DFT results

HISS gives Ca_{Al}^{×} in intermetallic CaCu2Al (space group P63/mmc, no. 194) (32-atom simulation cell) a N(E) within ~0.4 eV of EF of 0.380 states/eV per atom.
rigid-ion Morse (force field) gives Sr6ZrO8 (space group Fm-3m) a cell volume per atom of 17.7 Å^3/atom.
DFT-r2SCAN gives Mo2N (molybdenum nitride) (space group Pmmn, no. 59) a length of lattice vector a of 2.887 Å, a cell parameter along the b axis of 4.191 Å and a unit cell dimension c of 5.951 Å.
LDA (VWN) predicts that an isolated sheet of GeSe (space group R-3m, no. 166) (2L) has a calculated bandgap energy of 0.51 eV. As measured, GeSe (Pnma) has a band gap of 1.26 eV (nanostructure, 4 layers, diffuse reflectance).